Computed values

We ran LDA on Mn₃Co₄ (#166) (-2% biaxial strain parallel to (0001)) and found that its volume is 9.5 Å³ per atom.
We ran PET-MAD-S 1.6 (machine-learned potential) on delafossite silver indium oxide (#166) and found that its volume is 14.7 Å³ per atom. As measured, it has a volume of 14.63 Å³/atom (diffraction).
We ran PET-OMat-S (machine-learned potential) on MgNiFe4O8 (R3m) and found that its volume is 11.0 Å³ per atom.
When Mo₄RuCo (#166) (1.5 GPa) is calculated with PET-OMat-S (machine-learned potential), the volume is 16.3 Å³ per atom.
When ScCu₂InO₄ (#164) is calculated with PBEsol, the volume is 13.1 Å³ per atom.
When SnMoS3Se (P3m1) (at 6 GPa) is calculated with optB88-vdW, the volume is 19.3 Å³ per atom.
We ran PET-OMAD-S (machine-learned potential) on ordered Sc₀.₂₅In₀.₅Ga₀.₂₅N (#8) (2.5 GPa) and found that its volume is 13.9 Å³ per atom.
We ran PBEsol on ordered K₀.₅Li₀.₅NbO₃ (#155) (12 GPa) and found that its volume is 11.0 Å³ per atom.
When HfZrAs2P2 (Pm) (+1.2% uniaxial strain along [100]) is calculated with PET-MAD-S 1.6 (machine-learned potential), the volume is 18.0 Å³ per atom.
When silicon-I is calculated with LDA, the volume is 19.6 Å³ per atom. Experimentally, it has a volume of 20.02 Å³/atom (298 K, diffraction).
We ran PBEsol on ordered Ga₀.₂Al₀.₈P (#8) (-2% biaxial strain parallel to (001)) and found that its volume is 19.9 Å³ per atom.
We ran PBE on ordered Hf₀.₄Zr₀.₆O₂ (#166) (2 GPa) and found that its volume is 11.0 Å³ per atom.
When WZ indium phosphide (+2% biaxial strain parallel to (0001)) is calculated with PBEsol, the volume is 26.0 Å³ per atom. When unstrained InP (F-43m) is measured, the volume is 25.41 Å³/atom (diffraction).
When B20 cobalt monogermanide (#198) (6 GPa) is calculated with LDA, the volume is 11.4 Å³ per atom.
When Ti₃Ta₅C₄ (#156) is calculated with PET-OMat-S (machine-learned potential), the volume is 13.5 Å³ per atom.
When Ta3W4Ag (Pm) (+1% uniaxial strain along [010]) is calculated with SevenNet-0 (machine-learned potential), the volume is 17.0 Å³ per atom.